GePb₂Se₂Te₂ (P2₁/m) | hybrid DFT (HSE06) | computed band gap 0.35 eV
Cs2KSbCl6 (Fm-3m) | hybrid DFT (HSE06) | computed band gap 4.20 eV
alpha-Al₂O₄Sr | DD-r2SCANH with spin-orbit coupling | computed band gap 8.01 eV [measured: optical gap 6.5 eV (onset of fundamental absorption in VUV spectra)]
AsGaSe (Pbam) | r2SCAN+rVV10 | computed band gap 1.48 eV
As₂MnO₆ (P3̄1m) | hybrid DFT (HSE06) | computed band gap 3.65 eV
BaP₃ (C2/m) | G0W0 with spin-orbit coupling | computed band gap 1.36 eV
Ba2PtGa (Amm2) | r2SCAN+rVV10 | computed band gap 0.00 eV
Ge₃₂NbSi₃₁ (P4̄3m) | hybrid DFT (HSE06) | computed band gap 0.79 eV
BiLa₄Te₃ (I4/mmm) | DFT (r2SCAN) | computed band gap 0.00 eV
GeRuSc (P6̄2m) | r2SCAN+rVV10 | computed band gap 0.00 eV
rocksalt NSc | DD-RSH-CAM | computed band gap 0.95 eV [measured: band gap 0.9 eV]
I₈Na₆Tl (Fm3̄m) | r2SCAN+rVV10 | computed band gap 0.00 eV